At the r2SCAN meta-GGA level, a (110)-oriented surface of cubic YV2Al20 (Fd-3m, cubic) (YVAl5 termination above 5 Al) shows a WF of 4.2 eV.
At the r2SCAN meta-GGA level, the (10-10) surface of Sc5Bi3S (P63/mcm) (ending in Bi over Sc) shows a WF of 4.0 eV.
According to r2SCAN meta-GGA, a (001)-oriented surface of monoclinic SrY2RhO6 (P21/c, monoclinic) (O termination above O and SrRh) has a WF of 3.8 eV.
According to r2SCAN meta-GGA, a (11-20)-oriented surface of hexagonal CaPdPb (P-62m, hexagonal) (Pb termination above 2 Ca) has a WF of 3.2 eV.
According to r2SCAN meta-GGA, a (111)-oriented surface of orthorhombic La3Ga2Sn3 (Cmcm, orthorhombic) (GaSn termination above LaSn) has a WF of 3.9 eV.
According to r2SCAN meta-GGA, the (001) surface of SrCaPd2Zn (Imm2) (ending in Sr over Pd2Zn) has a WF of 2.2 eV.
At the r²SCAN+rVV10 level, a (0001)-oriented surface of 6R-tantalum(IV) sulfide (R3m, rhombohedral) (S termination above Ta, S and S) shows a WF of 6.0 eV. Experimentally, TaS2 (P63/mmc) has a work function of 5.6 eV.
At the r2SCAN meta-GGA level, a (10-11)-oriented surface of hexagonal Sr(BF4)3 (P63/m, hexagonal) (a half-occupied layer of F termination above F (out of BF), F (out of BF), B (out of BF), F, B (out of BF), a half-occupied layer of F and 3 F) (remark: The work function lies outside the usual range, so it may be wrong) shows a WF of 10.3 eV.
At the r2SCAN meta-GGA level, a (11-22)-oriented surface of hexagonal SrAgGa (P-6m2, hexagonal) (SrAgGa termination above SrAgGa) shows a WF of 2.9 eV.
At the r2SCAN meta-GGA level, the (10-10) surface of TmNi2Al3 (P6/mmm) (ending in half a plane of Al over Ni) shows a WF of 4.4 eV.
At the r2SCAN meta-GGA level, a (100)-oriented surface of tetragonal Sr2NiScPO3 (P4/nmm, tetragonal) (Sr2NiScPO3 termination above Sr2NiScPO3) shows a WF of 2.8 eV.
According to r2SCAN meta-GGA, a (0001)-oriented surface of rhombohedral Ti2FeNiSb2 (R3m, rhombohedral) (Ti termination above Fe) has a WF of 3.5 eV.
According to r2SCAN meta-GGA, a (101)-oriented surface of tetragonal Sc11Si10 (I4/mmm, tetragonal) (Sc termination above Sc, Si and 2 Si) has a WF of 2.8 eV.
According to r2SCAN meta-GGA, a (110)-oriented surface of tetragonal Zr3Ga2 (P4/mbm, tetragonal) (a half-occupied layer of Ga termination above Zr) has a WF of 3.8 eV.
According to r2SCAN meta-GGA, a (110)-oriented surface of quadruple perovskite BiMn7O12 (Cm, monoclinic) (2 O termination above Mn4O) has a WF of 5.3 eV.
According to r2SCAN meta-GGA, the (110) surface of Zr2Co (I4/mcm) (ending in 2 Zr over Zr) has a WF of 3.5 eV.
According to r2SCAN meta-GGA, a (001)-oriented surface of orthorhombic BiSc6S4 (Cmcm, orthorhombic) (a half-occupied layer of Sc termination above S, Sc, S and Sc) has a WF of 2.3 eV.
According to r2SCAN meta-GGA, the (10-10) surface of ScRhAs (P-62m) (ending in Sc over As) has a WF of 3.5 eV.
According to r2SCAN meta-GGA, the (011) surface of Ir3Si4 (Pnma) (ending in Si over Si) has a WF of 4.8 eV.
According to r2SCAN meta-GGA, the (10-11) surface of Cu3MgFe2O8 (R-3m) (ending in Fe over 3 O) has a WF of 5.7 eV.
At the r²SCAN+rVV10 level, a (101)-oriented surface of tetragonal Ca11Bi10 (I4/mmm, tetragonal) (2 Ca termination above 2 Bi) shows a WF of 3.2 eV.
At the r2SCAN meta-GGA level, a (10-10)-oriented surface of trigonal U2N2Se (P-3m1, trigonal) (a half-occupied layer of Se termination above UN) shows a WF of 3.4 eV.
According to r2SCAN meta-GGA, the (010) surface of Sc3P (Pnma) (ending in Sc over ScP) has a WF of 3.2 eV.
According to r2SCAN meta-GGA, a (11-20)-oriented surface of hexagonal NdMgPt (P-62m, hexagonal) (a half-occupied layer of Mg termination above 2 Mg) has a WF of 3.3 eV.
At the r2SCAN meta-GGA level, a (110)-oriented surface of tetragonal Pd8Al21 (I41/a, tetragonal) (Al (out of 3 Al) termination above Al and Pd) shows a WF of 4.5 eV.
At the r2SCAN meta-GGA level, the (101) surface of Nb4NiP (P4/mcc) (ending in 2 Nb over NiP) shows a WF of 4.1 eV.
According to r2SCAN meta-GGA, the (101) surface of HoCo2Si2 (I4/mmm) (ending in Ho over Co) has a WF of 2.7 eV.
According to r2SCAN meta-GGA, a (100)-oriented surface of orthorhombic Ba2In (Pnma, orthorhombic) (Ba termination above Ba and In) has a WF of 2.2 eV.
According to r2SCAN meta-GGA, a (110)-oriented surface of tetragonal YNi4As2 (P42/mnm, tetragonal) (2 Ni termination above Ni2As) has a WF of 4.5 eV.
At the r2SCAN meta-GGA level, the (010) surface of Nb2VC2 (C2/m) (ending in Nb2VC2 over Nb2VC2) shows a WF of 4.1 eV.
According to r2SCAN meta-GGA, the (001) surface of LaMgNiSn2 (P4/nmm) (ending in half a plane of Mg over Sn) has a WF of 3.5 eV.
According to r2SCAN meta-GGA, the (100) surface of La14MgIn (P4/mmm) (ending in La0.5Mg0.5 (out of La3Mg) over 4 La) has a WF of 2.9 eV.